Simulation summary

[LDA] Cs₄Pt₂S₂TeSe (Cm): computed band-gap energy = 0.9 eV
[LDA] elemental gallium (Cmcm): mean density of states in a window of roughly ±0.2 eV centred on E_F = 0.346 states/eV per atom, average v_F = 14.10 10⁵ m/s
[PBEsol] Sr2SnO2SeS (Cm): frequency of the lowest Γ-point optical mode (negative values denote imaginary frequencies) = 83.56 cm⁻¹, average ε_∞ = 5.652, mean long-wavelength refractive index = 2.377
[PBEsol] Y₂IrSi (Amm2), +2% uniaxial strain along [001], other dimensions held: mean density of states in a window of roughly ±0.2 eV centred on E_F = 0.707 states/eV per atom, average v_F = 3.013 10⁵ m/s, strain energy per atom = 3.660 meV/atom, σ_uniaxial (tensile > 0) = 2.676 GPa
[PBEsol] Ba₃SSe₂ (C2/c): static dielectric constant ε_0 = 14
[LAK] TiFeCoSi (F4̄3m), -0.75% biaxial strain in the (001) plane: mean density of states in a window of roughly ±0.2 eV centred on E_F = 0.407 states/eV per atom, average v_F = 2.803 10⁵ m/s, degree of spin polarisation around E_F = 98.09 %, maximum local spin moment = 0.864 Bohr magnetons, strain energy per atom = 1.191 meV/atom, mean in-plane stress σ_∥ (positive = tensile) = -2.121 GPa
[r2SCAN] Ag2GeTe3 (Imm2): mean density of states in a window of roughly ±0.2 eV centred on E_F = 0.176 states/eV per atom
[r2SCAN] Ba₂VO₄ (I4/mmm), +1% biaxial strain in the (100) plane: frequency of the lowest Γ-point optical mode (negative values denote imaginary frequencies) = -140.0 cm⁻¹
[HISS] ordered W₀.₇₅Mo₀.₂₅Ta₂ (Immm): average volume per atom = 17 Å3/atom
[HSE06] caesium iodate (R3m): ρ_calc = 4.793 g/cc, average nearest-neighbor distance ⟨d_NN⟩ = 2.089 Å, length of lattice vector a = 6.690 Å, unit-cell edge length c = 8.254 Å, avg. NN distance at the Cs site (12 neighbors) = 3.394 Å [measured: a = 6.605 Å; CsIO3 (phase not stated): density = 4.934 g/cm³ (293 K)]
[LDA] L12 TaRh₃ (Pm3̄m), -1.2% uniaxial strain along [110] (remark: without LO-TO splitting): highest optical phonon frequency at Γ = 248 cm⁻¹
[r2SCAN+D3(BJ)-ATM] SrAl2O4 (Pnma): average volume per atom = 10 Å3/atom [measured: SrAl2O4 (P21): volume = 13.71 Å³/atom (diffraction)]
[PET-OMat-S (machine-learned potential)] Nb₄Rh₄Sn₃Sb (P4̄3m), -0.5% biaxial strain in the (111) plane: average volume per atom = 20 Å3/atom
[DSH] strontium indium oxide (P2₁): computed band-gap energy = 4.1 eV [measured: SrIn2O4 (tunnel structure, Pnma): band gap = 3.6 eV]
[PBEsol] BaCaPtAl (R3m): enthalpy of formation = -0.6 eV atom⁻¹
[r2SCAN] ordered W₀.₆₂₅Mo₀.₃₇₅ (Im3̄m), on the lattice of Ta5Mo3: room-temperature resistivity = 8 μΩ-cm